{"compound": "Ti6Al2O", "space_group": "P-3m1", "system": "(0001) surface, 9.3 Å film", "method": "r2SCAN", "mean NN distance [Å]": 2.249, "film thickness (nucleus to nucleus) [Å]": 7.216, "shortest interatomic contact [Å]": 2.071}
{"compound": "RbMgAuTe2", "space_group": "C2/m", "system": "neutral rubidium vacancy (V_Rb), 30-atom simulation cell", "method": "r2SCAN", "average outward displacement of the defect's nearest neighbors [Å]": 0.029, "maximum change in position of a host atom [Å]": 0.483}
{"compound": "BaGa2Ge2", "space_group": "I4/mmm", "system": "(100)-oriented surface, t_film = 4.5 Å", "method": "r2SCAN", "D(E) averaged from about 0.2 eV below to about 0.2 eV above EF [states/eV per atom]": 0.253}
{"compound": "Hf3AuCu2Zn3", "space_group": "P31m", "system": "zirconium-on-hafnium substitution (Zr_Hf), 1/9 substitution", "method": "HSE06", "D(E) averaged from about 0.4 eV below to about 0.4 eV above EF [states/eV per atom]": 0.472}
{"compound": "Zr2PdSi2", "space_group": "Immm", "system": "(100)-oriented surface, t_film = 3.8 Å", "method": "PBEsol", "surface energy γ [J/m^2]": 2.30}
{"compound": "Sc6Ga2O", "space_group": "Fm-3m", "system": "neutral N interstitial, 36-atom cell", "method": "AM05", "D(E) averaged from about 0.4 eV below to about 0.4 eV above EF [states/eV per atom]": 0.877}
{"compound": "TiGeO4", "space_group": "P21/c", "system": "(001) surface, 9.8 Å film", "method": "AM05", "theoretical energy band gap [eV]": 1.85}
{"compound": "MoCr4Pt", "space_group": "F-43m", "system": "tungsten-on-chromium substitution (W_Cr), 1/16 substitution", "method": "r2SCAN", "D(E) averaged from about 0.4 eV below to about 0.4 eV above EF [states/eV per atom]": 0.881}
{"compound": "zinc blende ScN", "space_group": "F-43m", "method": "HSE06", "volume [Å³ per atom]": 14.5, "lab value": "ScN (Fm-3m): volume 11.39 Å³/atom (diffraction)"}
{"compound": "Sr2CuGaO3S", "space_group": "P4/nmm", "system": "(100)-oriented surface, t_film = 7.7 Å", "method": "PBEsol", "electron affinity (EA) [eV]": 3.28}
{"compound": "Sr3Co2O4Cl2", "system": "thin (101)-oriented layer, approximately 8 Å thick", "method": "r2SCAN", "magnetic moment per atom [μB/atom]": 0.43}
{"compound": "MgNiIn", "space_group": "Pnma", "system": "(100) surface, 17.0 Å film", "method": "HSE06", "work function φ [eV]": 3.93}
{"compound": "Bi2InS4Cl", "space_group": "C2/m", "method": "r2SCAN", "volume [Å³ per atom]": 24.2}
{"compound": "MgHfSn2", "space_group": "R-3m", "system": "(11-20) surface, 8.3 Å film", "method": "HSE12", "remark": "doubtful: it includes the strain energy of another functional's geometry", "surface energy γ [J/m^2]": 0.94}
{"compound": "Sc4PAsSb2", "space_group": "P2/m", "system": "tellurium-on-arsenic substitution (Te_As), 1/4 substitution", "method": "r2SCAN+SOC", "D(E) averaged from about 0.4 eV below to about 0.4 eV above EF [states/eV per atom]": 0.211}
{"compound": "Sc2TiO5", "space_group": "Cmcm", "system": "(001)-oriented surface, t_film = 5.0 Å", "method": "PBEsol", "surface energy γ [J/m^2]": 1.45}